Simulation summary

(301) tetragonal Pt$_{8}$Al surface [#139] | BEEF-vdW, on RPBE's structures | E$_{ads}$(H) from BEEF-vdW -0.29 eV | E$_{ads}$(S) from BEEF-vdW -1.69 eV | BEEF-vdW adsorption energy difference (H minus S) 1.40 eV
Zr4AlC2 [Cmcm], (130) surface | DFT-r2SCAN | γ$_{surf}$ 1.8 J m-2
orthorhombic Ca$_{3}$Ti$_{2}$O$_{7}$ [#36] | HSEsol | calculated E$_{g}$ 4.1 eV [measured: band gap = 3.94 eV (single crystal, 300 K, optical absorption)]
orthorhombic AgZnGaSe$_{3}$ [#20] | DD-r2SCANH with spin-orbit coupling | calculated E$_{g}$ 1.7 eV
triclinic Er$_{4}$Zr$_{3}$O$_{12}$ [#2] | DFT-r2SCAN (remark: 4f moments left out) | total magnetic moment per atom 0.0 μB/atom
antiperovskite Mn3ZnN [Pm-3m] | DFT-r2SCAN | density ρ 6.57 g/cm3 | signed distance to the hull of all other phases (positive above) 13 meV per atom | DOS at E$_{F}$ 0.34 per eV per atom
cubic RhAuBe$_{2}$ [#225] | DFT-r2SCAN | density ρ 11.56 g/cm3 | signed distance to the hull of all other phases (positive above) 45 meV per atom | cohesive energy of the solid 4.54 eV atom⁻¹ | DOS at E$_{F}$ 0.34 per eV per atom
cubic Gd$_{7}$TmV$_{8}$F$_{48}$ [#225] | r2SCAN+U (remark: 4f moments left out; the magnetic order is undecided) | maximum magnetic moment on an individual atom 6.85 μB | saturation magnetization 0.34 T | E(lowest non-FM order) − E(FM) -2 meV per magnetic atom